{"compound": "cubic strontium titanium oxide", "space_group": "Pm3̄m", "system": "+2% uniaxial strain along [110], other dimensions held", "experiment": "SrTiO3 (Pm-3m): electron mass = 1.5 mₑ (a cyclotron mass, at a low temperature, by quantum oscillations, on electron-doped single crystals)", "method": "r2SCAN+rVV10", "electron effective mass m* [m0]": 0.60}
{"compound": "CoMnNb₂Sb₂", "space_group": "R3m", "method": "DFT (PBE)", "electron effective mass m* [m0]": 0.30}